First-principles data

Crystal  Symmetry  System  Functional  Remark  Result  expt.
cubic VCrIrSi  F$\bar{4}$3m, #216  -  SOGGA  -  bulk modulus 284 GPa  -
monoclinic K$_{2}$TeBr$_{4}$I$_{2}$  C2/m, #12  (0 0 1)-oriented surface, 6.4 Å thick  vdW-DF-cx  -  electron affinity 3.9 eV  -
hexagonal Zr$_{3}$In  P6$_{3}$/mmc, #194  substitutional Tl on the In site (site 2 of 2), 1/8 substitution  HSE06  doubtful: it includes the strain energy of another functional's geometry  substitution energy 0.5 eV  -
monoclinic HfZrV$_{2}$S$_{8}$  C2/m, #12  atomically thin sheet, 1L nanosheet  HSE06+D3(BJ)  -  ionization energy 6.4 eV  -
monoclinic CrGaF$_{4}$  C2/c, #15  substitutional Ge on the Ga site, 1/6 substitution  r²SCAN  -  lattice constant a 12.46 Å; lattice constant b 4.923 Å; lattice constant c 5.473 Å; mean distance from the doped site to its 4 nearest neighbours 2.127 Å; change in volume per atom 0.561 %  -
monoclinic Pd$_{5}$AuAl$_{6}$  P2/m, #10  substitutional In on the Pd site (site 2 of 3), 1/20 substitution  r²SCAN  -  lattice constant a 4.370 Å; lattice constant b 6.141 Å; lattice constant c 6.892 Å; mean distance from the doped site to its 8 nearest neighbours 2.814 Å; change in volume per atom 1.377 %  -
tetragonal LaY$_{2}$Li$_{3}$  P4/mmm, #123  -  PBEsol  -  volume 26 Å³/atom  -
rhombohedral In$_{3}$Se  R$\bar{3}$m, #166  (11$\bar{2}$0)-oriented surface, 9.8 Å thick  PBEsol  -  density of states within about 0.2 eV of the Fermi level 0.432 states/eV per atom  -
cubic HfZrCr$_{4}$  F$\bar{4}$3m, #216  substitutional Ti on the Hf site, 1/4 substitution  PET-MAD-S 1.6 (machine-learned potential)  -  substitution energy 0.1 eV  -
orthorhombic Hf$_{4}$AuZn$_{3}$  Pmm2, #25  substitutional Zr on the Hf site (next to 2 Au, 6 Hf and 5 Zn), 1/16 substitution  r²SCAN  -  substitution energy -0.1 eV  -
monoclinic VSnSSe$_{3}$  Pm, #6  -  HSE06+D3(BJ)  -  net moment 0.2 μB/atom  -
orthorhombic Y$_{4}$RhNi$_{3}$  Pmm2, #25  substitutional Pt on the Ni site (site 1 of 3), 1/12 substitution  PBEsol  -  density of states within about 0.4 eV of the Fermi level 0.706 states/eV per atom  -
orthorhombic Ag$_{2}$S$_{3}$  Fdd2, #43  (1 0 0)-oriented surface, 6.0 Å thick  HISS  -  theoretical band gap 2.2 eV  -
tetragonal Bi$_{2}$CuO$_{4}$  I4/mmm, #139  -  r²SCAN  -  volume 14 Å³/atom  Bi2CuO4 (P4/ncc): volume = 15.04 Å³/atom (diffraction)
orthorhombic RbSrCl3  #62  -  HSE06  -  energy of formation -2.4 eV/atom  -
cubic Ir$_{3}$Si$_{7}$  Im$\bar{3}$m, #229  neutral Ir vacancy, 40-atom supercell, Ir-rich conditions  r²SCAN+D3(BJ)  -  defect formation energy 5.2 eV  -
monoclinic InSb$_{3}$Se$_{6}$  P2$_{1}$/m, #11  (0 1 0)-oriented surface, 8.2 Å thick  PBEsol  -  ionization energy 5.2 eV  -
rhombohedral MgCN$_{2}$  R$\bar{3}$m, #166  -  HISS  -  theoretical widest gap near the Fermi level 5.861 eV; theoretical gap between filled and empty levels 5.861 eV  -
monoclinic Li$_{4}$SO$_{3}$H$_{4}$  Pm, #6  -  HSE06  -  theoretical band gap 5.2 eV  -
tetragonal YCo$_{4}$Sn$_{2}$Ge$_{4}$  I$\bar{4}$2m, #121  (0 0 1)-oriented surface, 8.3 Å thick  r²SCAN  -  mean distance to the nearest neighbour 2.382 Å; distance between the film's outermost nuclei 7.773 Å; shortest distance between two atoms 2.266 Å  -
orthorhombic Ru$_{2}$NiAg  Cmmm, #65  -  HSE06  -  density of states within about 0.4 eV of the Fermi level 0.833 states/eV per atom  -
InAl4As2Sb3  Cm  -  PBEsol  -  volume 27 Å³/atom  -
rhombohedral BiRu$_{2}$AlO$_{6}$  R3, #146  neutral Al vacancy, supercell of 40 atoms  HSE06  -  density of states within about 0.4 eV of the Fermi level 0.062 states/eV per atom; spin polarisation near the Fermi level -98.05 %; net spin moment of the cell 11 μB; largest spin moment on one atom 1.277 μB  -
orthorhombic CsGaBr$_{4}$  Pnma, #62  neutral Cs vacancy, supercell of 24 atoms  BEEF-vdW  doubtful  net spin moment of the cell 0.434 μB; largest spin moment on one atom 0.120 μB  -
orthorhombic Cu$_{2}$GeSe$_{3}$  Imm2, #44  substitutional Li on the Ge site, 1/5 substitution  PBEsol  doubtful: it relaxed to a cell whose proportions differ from the given one's by over 8%  density of states within about 0.4 eV of the Fermi level 0.358 states/eV per atom  -
MnIr3Al2  P-3m1  Ge substituting for Al, 1 in 12  r²SCAN  -  lattice constant a 4.252 Å; lattice constant c 5.228 Å; mean distance from the doped site to its 8 nearest neighbours 2.589 Å; change in volume per atom 0.366 %  -
rhombohedral RuIrNi$_{2}$Al$_{4}$  R$\bar{3}$m, #166  (11$\bar{2}$0)-oriented surface, 10.4 Å thick  HSE06  doubtful  density of states within about 0.2 eV of the Fermi level 0.346 states/eV per atom  -
hexagonal Ti$_{5}$CuSb$_{3}$  P6$_{3}$/mcm, #193  substitutional Pb on the Sb site, 1/12 substitution  r²SCAN+SOC  doubtful: it includes the strain energy of another functional's geometry  substitution energy 1.1 eV  -
trigonal SrMgCu$_{2}$Si$_{2}$  P$\bar{3}$m1, #164  substitutional Sn on the Mg site, 1/4 substitution  r²SCAN  -  density of states within about 0.4 eV of the Fermi level 0.395 states/eV per atom  -
hexagonal SrRh$_{4}$Ga$_{6}$  P$\bar{6}$m2, #187  neutral Ga vacancy (4-fold site), supercell of 33 atoms  PBEsol  -  density of states within about 0.4 eV of the Fermi level 0.459 states/eV per atom  -
orthorhombic UPtGe  Imm2, #44  -  PET-OMat-S (machine-learned potential)  -  energy of formation -0.6 eV/atom  -
Zr2TiNi  P4mm  (110) surface, 4.4 Å film  r²SCAN  -  mean distance to the nearest neighbour 2.497 Å; distance between the film's outermost nuclei 2.255 Å; shortest distance between two atoms 2.306 Å  -